{"compound": "kotulskite (PdTe)", "space_group": "P63/mmc", "method": "LDA", "volume [Å³ per atom]": 20.4, "experiment": "volume 21.17 Å³/atom (diffraction)"}
{"compound": "Zr4CN3", "space_group": "P4/mmm", "method": "PW91", "volume [Å³ per atom]": 12.4}
{"compound": "NiCuAl2", "space_group": "P4/mmm, no. 123", "method": "PBE", "volume [Å³ per atom]": 12.7}
{"compound": "ordered Sr0.25Ca0.75F2", "space_group": "Pm-3m, no. 221", "method": "LDA", "volume [Å³ per atom]": 13.2}
{"compound": "SiO2", "space_group": "Cc", "system": "at 9 GPa", "method": "Vashishta (force field)", "volume [Å³ per atom]": 11.4, "experiment": "SiO2 (Cc) at ambient pressure: volume 14.74 Å³/atom (diffraction)"}
{"compound": "inverse perovskite Ba3PbO", "space_group": "Pm-3m, no. 221", "method": "PBE", "volume [Å³ per atom]": 34.0, "experiment": "volume 32.54 Å³/atom (diffraction)"}
{"compound": "CaCl2", "space_group": "Fm-3m, no. 225", "method": "r2SCAN", "volume [Å³ per atom]": 25.1, "experiment": "CaCl2 (Pnnm): volume 28.09 Å³/atom (diffraction)"}
{"compound": "MgAuSn", "space_group": "P63mc, no. 186", "method": "PBEsol", "volume [Å³ per atom]": 21.9, "experiment": "MgAuSn (F-43m): volume 21.95 Å³/atom (diffraction)"}
{"compound": "CrB-type ScSi", "space_group": "Cmcm", "method": "r2SCAN", "volume [Å³ per atom]": 18.1}
{"compound": "rock-salt KF", "method": "PBEsol", "volume [Å³ per atom]": 18.5, "experiment": "volume 19.11 Å³/atom (diffraction)"}
{"compound": "CaAlSiH", "space_group": "P3m1, no. 156", "method": "PET-OMAD-S (machine-learned potential)", "volume [Å³ per atom]": 16.7}
{"compound": "LaAl2Ge2", "space_group": "P-3m1, no. 164", "method": "r2SCAN", "volume [Å³ per atom]": 22.5, "experiment": "volume 22.43 Å³/atom (diffraction)"}
{"compound": "Li5Cd2", "space_group": "R-3m", "method": "LDA", "volume [Å³ per atom]": 16.7}
{"compound": "HgBe2P2", "space_group": "P-3m1, no. 164", "method": "PBEsol", "volume [Å³ per atom]": 15.1}
{"compound": "SrCd", "space_group": "Pm-3m, no. 221", "method": "PBEsol", "volume [Å³ per atom]": 31.4, "experiment": "volume 32.07 Å³/atom (diffraction)"}
{"compound": "MgGeN2", "space_group": "P3m1, no. 156", "system": "-1.5% isotropic strain within the (0001) plane", "method": "r2SCAN", "volume [Å³ per atom]": 11.7}
{"compound": "ordered AlAs0.5Sb0.5", "space_group": "P-4m2, no. 115", "method": "LDA", "volume [Å³ per atom]": 25.3}
{"compound": "antifluorite Li2S", "system": "under 5 GPa pressure", "method": "WC", "volume [Å³ per atom]": 14.1, "experiment": "Li2S (Fm-3m) at ambient pressure: volume 15.62 Å³/atom (diffraction)"}
{"compound": "Sr2NH", "space_group": "R-3m, no. 166", "method": "PET-OMAD-S (machine-learned potential)", "volume [Å³ per atom]": 19.1}
{"compound": "Sr2NI", "space_group": "R-3m, no. 166", "method": "LDA", "volume [Å³ per atom]": 25.2, "experiment": "volume 26.83 Å³/atom (diffraction)"}
{"compound": "YAuGe", "space_group": "P63mc", "method": "PBE", "volume [Å³ per atom]": 21.2, "experiment": "volume 20.52 Å³/atom (diffraction)"}
{"compound": "CaCdO2", "space_group": "P4/mmm", "method": "PBE", "volume [Å³ per atom]": 13.8}
{"compound": "high-pressure rhombohedral KO3Cl", "method": "MS2", "volume [Å³ per atom]": 16.7, "experiment": "KO3Cl (P21/m): volume 17.05 Å³/atom (diffraction)"}
{"compound": "AlBN2", "space_group": "P3m1, no. 156", "method": "MACE-MPA-0 (machine-learned potential)", "volume [Å³ per atom]": 8.3}
{"compound": "B2 ZrRu", "method": "WC", "volume [Å³ per atom]": 17.0, "experiment": "volume 17.21 Å³/atom (diffraction)"}
{"compound": "C15 LaRh2", "space_group": "Fd-3m", "method": "PET-OMat-S (machine-learned potential)", "volume [Å³ per atom]": 19.0, "experiment": "volume 18.49 Å³/atom (diffraction)"}
{"compound": "TaTiC2", "space_group": "P-4m2, no. 115", "method": "PBE", "volume [Å³ per atom]": 13.7}
{"compound": "brucite MgH2O2", "space_group": "P-3m1", "system": "+1% biaxial strain in the (0001) plane", "method": "PET-OMat-S+D3(BJ) (machine-learned potential)", "volume [Å³ per atom]": 8.0, "experiment": "unstrained MgH2O2 (P-3m1): volume 8.20 Å³/atom (diffraction)"}
{"compound": "B2 PdCu", "space_group": "Pm-3m", "method": "SevenNet-0 (machine-learned potential)", "volume [Å³ per atom]": 13.7, "experiment": "volume 13.34 Å³/atom (diffraction)"}
{"compound": "KO3Br", "space_group": "R3m, no. 160", "system": "+3.6% isotropic strain within the (0001) plane", "method": "PET-OMat-S (machine-learned potential)", "remark": "doubtful: it relaxed to a cell whose proportions differ from the given one's by over 8%", "volume [Å³ per atom]": 19.6, "experiment": "unstrained KO3Br (R3m): volume 16.95 Å³/atom (diffraction)"}
{"compound": "body-centered cubic Li", "system": "under 2 GPa pressure", "method": "PBE", "volume [Å³ per atom]": 18.0, "experiment": "Li (Im-3m) at ambient pressure: volume 21.61 Å³/atom (293 K, diffraction)"}
{"compound": "CsCl-type MgPd", "space_group": "Pm-3m, no. 221", "method": "MACE-MPA-0 (machine-learned potential)", "volume [Å³ per atom]": 16.1, "experiment": "volume 15.78 Å³/atom (diffraction)"}